Computed values

## Ga4 Nb1 Sc1 (F222)
r²SCAN results
remark: doubtful: it includes the strain energy of another functional's geometry
ΔEf: -0.24 eV/atom

## Ca1 Mg4 Sc1 (P6̄m2)
GGA-PBEsol results
ΔEf: -0.02 eV/atom

## Be4 Na1 O7 V1 (P6₃mc)
PBE+U results
ΔEf: -2.77 eV/atom

## Bi1 Fe1 O3 (Pm3̄m)
GGA-PBEsol results
ΔEf: -1.15 eV/atom

## Ti2CN (P-6m2)
GGA-PBEsol results
ΔEf: -1.27 eV/atom

## cubic sodium thioantimonate
r²SCAN results
ΔEf: -0.95 eV/atom

## O5 Sb2 Si1 (Cmc2₁)
GGA-PBE results
ΔEf: -1.77 eV/atom

## La1 O4 Pb1 Sc1 (I4mm)
GGA-PBE results
ΔEf: -2.76 eV/atom

## SnSi5C6 (P3m1)
PBE+rVV10L results
remark: doubtful: it includes the strain energy of another functional's geometry
ΔEf: 0.00 eV/atom

## B7 P8 Sb1 (Imm2)
MACE-MPA-0 (machine-learned potential) results
remark: doubtful: it includes the strain energy of another functional's geometry
ΔEf: 0.40 eV/atom

## Pb2TiSnO6 (Fm-3m)
GGA-PBE results
ΔEf: -1.78 eV/atom

## Cu1 Fe1 H6 K2 (P4/mmm)
GGA-PBE results
ΔEf: 0.04 eV/atom

## Cu1 O2 Sn1 (P4mm)
r2SCAN+D3(BJ) results
remark: doubtful: it relaxed to a cell whose proportions differ from the given one's by over 8%
ΔEf: -0.90 eV/atom

## Sr2HfPbO6 (Fm-3m)
MACE-MPA-0 (machine-learned potential) results
ΔEf: -2.65 eV/atom

## S3 Ta1 Te1 Ti1 (P3m1)
r²SCAN results
remark: doubtful: it includes the strain energy of another functional's geometry
ΔEf: -1.08 eV/atom

## In3 K1 P4 Sr1 (P4̄3m)
r2SCAN+D3(BJ) results
ΔEf: -0.20 eV/atom

## PZT 50/50 (I4mm)
revPBE results
remark: doubtful: it includes the strain energy of another functional's geometry
ΔEf: -2.20 eV/atom

## Ge1 Mo2 Si3 (Amm2)
SevenNet-0 (machine-learned potential) results
ΔEf: -0.46 eV/atom

## C5 Ge1 Pb4 (R3m)
r2SCAN+rVV10 results
remark: doubtful: it includes the strain energy of another functional's geometry
ΔEf: 1.20 eV/atom

## Al4 Ga1 In1 N6 (P3m1)
r2SCAN+rVV10 results
ΔEf: -1.24 eV/atom

## Ge1 Pt4 Si3 (R3m)
GGA-PBE results
remark: doubtful: it includes the strain energy of another functional's geometry
ΔEf: -0.45 eV/atom

## B3 Bi1 Mn4 O10 (Cm)
PBE+U results
ΔEf: -2.34 eV/atom

## zirconia (P4₂/nmc)
GGA-PBE results
remark: doubtful: it includes the strain energy of another functional's geometry
ΔEf: -3.41 eV/atom
experiment: ZrO2 (baddeleyite, P21/c): formation enthalpy -258.2 kcal/mol

## F8 Na5 Ni1 (C2/m)
PBE+U results
ΔEf: -2.68 eV/atom

## O3 Pb1 Zn1 (C2/m)
MACE-MPA-0+D3(BJ) (machine-learned potential) results
ΔEf: -1.23 eV/atom

## SnGeSi2O8 (P2/m)
SevenNet-0 (machine-learned potential) results
ΔEf: -2.07 eV/atom

## rock-salt hafnium nitride
LDA results
remark: doubtful: it includes the strain energy of another functional's geometry
ΔEf: -2.26 eV/atom
experiment: formation enthalpy -1.91 eV/atom (B1, 298 K)

## indium phosphide (P4/nmm)
PET-MAD-S 1.6 (machine-learned potential) results
remark: doubtful: it includes the strain energy of another functional's geometry
ΔEf: 0.07 eV/atom
experiment: InP (F-43m): formation enthalpy -75 kJ/mol (298 K, thermochemical tables)

## Al1 Cu2 O4 Sc1 (P3̄m1)
LDA results
ΔEf: -2.45 eV/atom

## Ge1 S1 Se1 Sn1 (R3m)
GGA-PBEsol results
ΔEf: -0.35 eV/atom

## As2 Nb3 Sb2 Ta1 (Pmm2)
PET-OMat-S (machine-learned potential) results
ΔEf: -0.32 eV/atom

## F6 Fe1 Y1 (P4₂/m)
PBE+U results
ΔEf: -3.51 eV/atom